Calculated properties

1. LuPd3 (Pm-3m): revPBE+D3 volume per atom 16.1 Å³/atom [measured: volume = 16.35 Å³/atom (diffraction)]
2. half-Heusler HfNiSn (F-43m): r2SCAN0 lattice parameter along the a axis 6.048 Å [measured: a = 6.083 Å (quoted from Jeitschko)]
3. inverse spinel Fe2MgO4 (Imma): GGA-PBEsol aggregate shear modulus 69.6 GPa, polycrystalline Young's modulus E 183 GPa, Poisson's ratio (polycrystalline average) 0.311 [measured: Fe2MgO4 (alloy, Fd-3m): shear modulus = 80.1 GPa (ultrasonics at 300 MPa)]
4. GdSi (Pnma): rev-vdW-DF2 spin moment of gadolinium 7.03 Bohr magnetons
5. antigorite m = 17 (H62Mg48O147Si34): B3LYP lattice parameter along the a axis 7.412 Å, unit-cell edge length b 9.292 Å, lattice constant c 43.694 Å, lattice angle β 91.28 °
6. CsCuS6 (P-1): r2SCAN0 volume per atom 26.2 Å³/atom [measured: volume = 25.24 Å³/atom (diffraction)]
7. Cu3PS4 (Pmn21): r²SCAN lattice parameter along the a axis 7.221 Å, unit-cell edge length b 6.285 Å, lattice constant c 6.034 Å [measured: a = 7.289, b = 6.334, c = 6.083 Å (single crystal, 296 K, single-crystal XRD, on the paper's own axes)]
8. In3Lu5 (P63/mcm): BEEF-vdW lattice parameter along the a axis 8.930 Å, lattice constant c 6.400 Å
9. InNd4S9Sb (P43212): HSE enthalpy of formation -1.72 eV atom⁻¹
10. CdI2-type Cl2V: PBE+U enthalpy of formation -1.60 eV atom⁻¹ [measured: formation enthalpy = -452 kJ/mol (298 K)]
11. AlBr3 (P21/c): HSEsol (remark: it relaxed far from the starting structure) volume per atom 40.1 Å³/atom [measured: volume = 34.16 Å³/atom (293 K, diffraction)]
12. Re4Si7 (Cm): MS2 volume per atom 13.6 Å³/atom
13. MgNb2O6 (Pbcn): r²SCAN volume per atom 11.3 Å³/atom [measured: volume = 11.31 Å³/atom (diffraction)]
14. NiTa2O6 (P42/mnm): r2SCAN+rVV10 lattice parameter along the a axis 4.712 Å, lattice constant c 9.071 Å [measured: a = 4.7, c = 9.1 Å (trirutile)]
15. NASICON-type O12P3RbTi2: optB86b-vdW enthalpy of formation -2.69 eV atom⁻¹
16. CdCu3O12Ti4 (Im-3): r2SCAN+U volume per atom 10.1 Å³/atom [measured: volume = 10.09 Å³/atom (diffraction)]